Calculated properties

CuAu3Ge [P21/m]; DFT-r2SCAN; partial DOS of Cu 3d states at EF per eV and Cu atom: 0.096; partial DOS of Au 5d states at EF per eV and Au atom: 0.082; partial DOS of Ge 4s states at EF per eV and Ge atom: 0.067; partial DOS of Ge 4p states at EF per eV and Ge atom: 0.39
Ba3Ag2Sn7 [Cmmm]; DFT-r2SCAN; DOS at the Fermi level (SOC included): 0.42 per eV per atom
Ba2VO2F5 [P-1]; DFT-r2SCAN; per-atom electron population of the occupied Ba(5p) states: 5.9; occupied Ba 5p band center relative to the valence band maximum: -9.05 eV; per-atom electron population of the occupied V(3d) states: 2.8; occupied V 3d band center relative to the valence band maximum: -2.91 eV; per-atom electron population of the occupied O(2p) states: 4.7; occupied O 2p band center relative to the valence band maximum: -1.45 eV
MoSeS [P-3m1]; GW (G0W0 from r2SCAN); calculated energy band gap: 1.18 eV; vs experiment: MoSeS (P3m1): band gap = 1.96 eV (film, 1 layer, 13 K, scanning tunnelling spectroscopy)
KBiCuCl6 [C2]; r2SCAN+rVV10; effective mass of holes at an angle of 10° to [10−1]: 3.4 m_0; effective mass of holes at an angle of 13° to [101]: 14 m_0; hole mass along the b-axis: 28 m_0
LiCeGe2 [Pnma]; DFT-r2SCAN; per-atom electron population of the occupied Ge(4p) states: 3.0; Ge 4p-band center vs. EF (occupied states): -2.77 eV
Cs4Ni3F10 [Cmce]; r2SCAN+U; magnetization M: 0.00 Bohr magnetons per atom
Y8CAs3Te4 [R-3m]; r2SCAN+rVV10; rigidity modulus: 51.4 GPa; Young's modulus E: 127 GPa; lateral contraction ratio ν: 0.23; theoretical density: 5.92 g cm⁻³; K: 78.5 GPa; universal elastic anisotropy index: 0.55
C10H13NaO9 [P-1]; r2SCAN+rVV10; E_hull: 167 meV per atom; cohesive energy of the solid: 4.78 eV per atom; theoretical density: 1.72 g cm⁻³
NiSbAs [P2/m]; DFT-r2SCAN; per-atom electron population of the occupied As(4s) states: 1.8; As 4s-band center vs. EF (occupied states): -11.06 eV; per-atom electron population of the occupied As(4p) states: 3.5; As 4p-band center vs. EF (occupied states): -3.56 eV
Zr4AuC2As [P-6m2]; DFT-r2SCAN; ωp: 3.09 eV; root mean square (RMS) electron velocity on the Fermi surface: 3.68 ×10⁵ m/s; ρ0 × λ: 21.0 ×10⁻¹⁶ Ω m²; min. plasma freq.: 1.45 eV; max. plasma freq.: 3.64 eV; product of resistivity and electron mean free path along the most favourable axis: 15.0 ×10⁻¹⁶ Ω m²
BaGeSb [P-6m2]; r2SCAN+rVV10; unscreened Drude plasma energy: 4.45 eV; smallest principal Drude plasma energy ħω_p: 3.60 eV; position of the lowest plasmon resonance: 10.94 eV; solar absorptance of an opaque sample: 53 %; visible transmittance T_vis at a film thickness of 10 nm: 31 %; energy width ΔE of the hyperbolic window: 0.00 eV
LaSnSb2 [P4/mmm]; r2SCAN+rVV10; energy width ΔE of the hyperbolic window: 0.00 eV; mean ε2 over 800–2500 nm (interband only, no Drude term): 42
RbHBrF [Cm]; r2SCAN+rVV10; principal component of the electric field gradient at the rubidium site: 2.97 ×10²¹ V/m²; asymmetry parameter η of the Rb EFG tensor: 0.17; absolute value of the nuclear quadrupole coupling constant of rubidium: 9.58 MHz; highest zero-field quadrupole resonance frequency of the Rb nuclei: 4.81 MHz; principal component of the electric field gradient at the hydrogen site: 2.81 ×10²¹ V/m²; asymmetry parameter η of the H EFG tensor: 0.04
Cs2SeF6 [P-3m1]; DFT-r2SCAN; per-atom electron population of the occupied Cs(5p) states: 6.0; occupied Cs 5p band center relative to the valence band maximum: -5.95 eV; per-atom electron population of the occupied Se(4p) states: 1.7; occupied Se 4p band center relative to the valence band maximum: -6.16 eV; per-atom electron population of the occupied F(2p) states: 5.5; occupied F 2p band center relative to the valence band maximum: -3.12 eV
Y2Ni2O7 [Fd-3m]; r2SCAN+U; mean atoms-in-molecules (AIM) basin volume for Y: 11.6 Å³; mean atoms-in-molecules (AIM) basin volume for Ni: 7.0 Å³; mean atoms-in-molecules (AIM) basin volume for O: 11.6 Å³
KPbVBr6 [P-31c]; r2SCAN+U+rVV10; effective density of states in the valence band at 300 K: 3.8e+20 cm⁻³; VB1–VB2 splitting in the spin channel of the VBM: 0.00 eV; ΔE to VB top of opposite spin: 0.38 eV
Ti [R-3m]; DFT-r2SCAN; E_f: 0.04 eV per atom
La4BiAsSe2 [P2/m]; r2SCAN+rVV10; rigidity modulus: 37.6 GPa; Young's modulus E: 95.2 GPa; lateral contraction ratio ν: 0.26; theoretical density: 6.79 g cm⁻³; K: 67.5 GPa; universal elastic anisotropy index: 1.7
CaCuScTeS2 [Cmcm]; r2SCAN with spin–orbit coupling; VB spin splitting: 0.00 meV; valence-band spin-splitting coefficient α: 0.00 eV Å; conduction band spin-splitting energy: 0.00 meV; CB spin-splitting coefficient α: 0.00 eV Å
Gd2MgTiO6 [P21/c], Gd-155 Moessbauer spectrometry; DFT-r2SCAN; Gd IS (vs. SmPd3 source): 0.54 mm/s; Mössbauer quadrupole coupling of gadolinium: -6.41 mm/s; principal component of the electric field gradient at the gadolinium site: -14.6 ×10²¹ V/m²; asymmetry parameter η of the Gd EFG tensor: 0.28
Zn2(O2)F4 [C2/m]; r2SCAN+rVV10; principal component of the electric field gradient at the zinc site: 4.06 ×10²¹ V/m²; asymmetry parameter η of the Zn EFG tensor: 0.02; absolute value of the nuclear quadrupole coupling constant of zinc: 12.0 MHz; highest zero-field quadrupole resonance frequency of the Zn nuclei: 3.59 MHz; principal component of the electric field gradient at the oxygen site: 14.3 ×10²¹ V/m²; asymmetry parameter η of the O EFG tensor: 0.02
PuOsH5 [Cmcm]; DFT-r2SCAN; magnetization M: 0.00 Bohr magnetons per atom
NASICON-type CsHf2(PO4)3; r2SCAN with spin–orbit coupling; r2SCAN-calculated gap including spin-orbit effects: 5.85 eV
FeRu5 [Amm2]; r2SCAN with spin–orbit coupling; magnetocrystalline anisotropy energy per unit volume: 0.48 MJ/m³; magnetocrystalline anisotropy energy: 0.24 meV per magnetic atom
VSbSe3 [Pnma]; r2SCAN+rVV10; conduction-band effective mass along c: 1.2 m_0; electron effective mass me* along the b direction: 1.3 m_0; electron effective mass along a: 2.2 m_0
HgInAlTe2Se2 [P1]; r2SCAN+rVV10 shifted to the HSE06 gap; RI (long-wavelength limit): 2.83; optical permittivity ε_opt: 8.02; refractive index n (λ = 589 nm): 3.32; optical birefringence (λ → ∞): 0.123; birefringence Δn at 589 nm: 0.157; threshold energy for direct absorption of 1 per micrometer: 1.81 eV
DyV6Sn6 [P6/mmm]; DFT-r2SCAN; CIE L*: 73; redness (a*): 2; colour coordinate b*: 2; CIELAB chroma C*: 3
Mn3FeGe2 [Ibam]; DFT-r2SCAN; rigidity modulus: 30.0 GPa; Young's modulus E: 81.3 GPa; lateral contraction ratio ν: 0.36; theoretical density: 6.95 g cm⁻³; K: 93.2 GPa; universal elastic anisotropy index: 9.1
Ca7Si3N2 [P2/m]; DFT-r2SCAN; interband contribution to ε2 at 0.5 eV: 9.0; interband contribution to ε2 at 0.75 eV: 5.6; interband contribution to ε2 at 1 eV: 5.3; interband contribution to ε2 at 1.25 eV: 3.6; interband contribution to ε2 at 1.5 eV: 5.5; interband contribution to ε2 at 2 eV: 6.0
Pm6ReO12 [R-3]; DFT-r2SCAN; effective density of states in the valence band at 300 K: 8.9e+20 cm⁻³; VB1–VB2 splitting in the spin channel of the VBM: 1.74 eV; ΔE to VB top of opposite spin: 1.80 eV
CuCrTiS4 [P2/m]; DFT-r2SCAN; partial DOS of Cu 3d states at EF per eV and Cu atom: 0.027; partial DOS of Cr 3d states at EF per eV and Cr atom: 0.006; partial DOS of Ti 3d states at EF per eV and Ti atom: 0.043; partial DOS of S 3p states at EF per eV and S atom: 0.013